First-principles data

formula; space group; system; theory; remark; result; experiment
strontium yttrium silver selenide (SrYAgSe₃); No. 63; -; PBEsol; -; average electron effective mass 0.73 m_0; -
lead selenide (PbSe₂); No. 140; at p = 0.5 GPa; MACE-MPA-0 (machine-learned potential); -; volume 27 Å3/atom; -
ScInAu2O6; P2/m; -; r2SCAN; without LO-TO splitting; highest optical phonon frequency at Γ 766 cm⁻¹; -
intermetallic Ag₄Zn; No. 71; -; HSE06; -; volume 17 Å3/atom; -
stannite Cu₂SiTe₄Zn; -; +1.5% axial strain in the [110] direction; r2SCAN; -; volume 27 Å3/atom; -
cadmium zinc oxide (CdZn₃O₄); No. 160; -; HSE06; -; calculated smallest valence-to-conduction band gap at the same k-point 1.637 eV; CdZn3O4 (alloy, P63mc): band gap 2.46 eV (film, near-band-edge luminescence)
AlAs₃BGa; No. 20; -; PBEsol; -; lowest zone-centre optic mode frequency (negative when imaginary) 81.22 cm⁻¹; -
AgAlAsAuS₄; No. 1; -; PBEsol; -; "crystallographic density Dx 5.303 g/cc; mean nearest-neighbour distance 2.302 angstrom; lattice parameter along the a axis 4.972 angstrom; unit cell dimension b 5.858 angstrom; cell parameter along the c axis 6.493 angstrom; average distance from Ag to its 4 nearest neighbors 2.558 angstrom"; -
ScZrP2; R-3m; -; r2SCAN; without LO-TO splitting; highest optical phonon frequency at Γ 357 cm⁻¹; -
zirconium nickel phosphide (ZrNi₂P₂); No. 139; (100)-plane biaxial strain: +1%; HSE12s; -; "density of states within about 0.2 eV of the Fermi energy 0.181 states/eV per atom; E_strain 2.854 meV/atom; mean biaxial stress (tension positive) 3.625 GPa"; -
thallium lithium copper bromide (TlLiCu₂Br₄); No. 23; -; HSE06; -; calculated VBM–CBM gap 3.7 eV; -
V2Co3Ni; Cmmm; at 10 GPa; WC; -; density of states within about 0.2 eV of the Fermi energy 1.111 states/eV per atom; -
AgGeInO₄; No. 82; -; r2SCAN+D3(BJ); doubtful; "⟨ε∞⟩ 3.628; mean long-wavelength refractive index 1.905"; -
Sc2InAlN4; C2/m; -1.6% uniaxial strain along [100]; PET-MAD-S 1.6 (machine-learned potential); -; "E_strain 3.483 meV/atom; axial stress under uniaxial loading (tensile positive) -6.378 GPa"; -
platinum copper boride (Pt₂CuB); No. 74; -; PET-MAD-S 1.6 (machine-learned potential); -; bulk elastic modulus 167 GPa; -
cadmium oxide (CdO); No. 186; -; HSE03; -; calculated VBM–CBM gap 0.8 eV; CdO (Fm-3m): optical gap 2.3 eV